DFT results

HISS+SOC run on AlCu₄Mo (Cmmm) finished: calculated VBM–CBM gap = 0.0 eV
r2SCAN run on CrB-type YGe finished: λ_e-ph = 0.323, mean free path of electrons at 300 K = 7.398 nm
r2SCAN run on defect chalcopyrite Al₂CdTe₄ finished: formation energy from the elements = -0.6 eV per atom
PBEsol+DMFT run on Au₄MnHf (C2/m) finished: largest persistent d-electron local moment in the paramagnet = 3.930 μ_B, maximum short-time (τ = 0) d-shell moment = 4.013 μ_B
PBEsol run on Ga₂Si₂S₃O₃ (P1) finished: formation energy from the elements = -1.3 eV per atom
HSE06 run on Ta₄ON (I4̄m2), on the lattice of Ta4CN finished: calculated VBM–CBM gap = 0.0 eV
rigid-ion Morse (force field) run on SiO2 (Pna21) (remark: doubtful; without LO-TO splitting) finished: maximum zone-center phonon frequency (no LO-TO splitting) = 1112 cm^-1 [measured: SiO2 (P42/mnm): highest zone-centre phonon = 966.2 cm⁻¹ (Raman)]
PBEsol run on Sr₃GeN₃ (R3̄) (remark: doubtful: the gap is so narrow that the bands may be inverted) finished: CBM effective mass = 1.00 m0
PBE0-1/3 run on Al₂In₃Sb₂As₃ (R3m) finished: calculated direct band gap = 1.226 eV
rVV10 run on Sn₂NbS₂Se₄ (P3m1) finished: calculated density = 5.330 g/cc, mean NN distance = 2.667 angstrom, unit-cell parameter a = 3.749 angstrom, c = 18.18 angstrom, ⟨d⟩ from the Nb site to its 6 NNs = 2.630 angstrom
r2SCAN run on Fe3Co4Ge2 (P-3m1) finished: formation energy from the elements = -0.2 eV per atom
PET-OMAD-S (machine-learned potential) run on SnPtScLi (F4̄3m) finished: lowest optical phonon frequency at Γ (imaginary shown as negative) = 133.0 cm^-1, direction-averaged lattice contribution to the thermal conductivity at 300 K = 4.510 W/m-K, lattice thermal conductivity (κ_xx + κ_yy + κ_zz)/3 at 300 K with one isotope per element = 4.556 W/m-K
HSE06 run on Zn₂Cd₃Se₄Te (Cm) finished: lowest optical phonon frequency at Γ (imaginary shown as negative) = 39.35 cm^-1
r2SCAN+SOC run on Co2In3 (P-3m1) finished: calculated VBM–CBM gap = 0.0 eV
PET-OMat-S (machine-learned potential) run on KCdSb (P63/mmc) finished: Voigt–Reuss–Hill shear modulus = 12.84 GPa, E_VRH = 31.69 GPa, C11 = 62.36 GPa, C12 = 21.98 GPa, C13 = 5.49 GPa, C33 = 20.61 GPa
HSE06 run on TaLuS₄ (C2/c), +1.5% uniaxial strain along [001] (remark: without LO-TO splitting) finished: maximum zone-center phonon frequency (no LO-TO splitting) = 441 cm^-1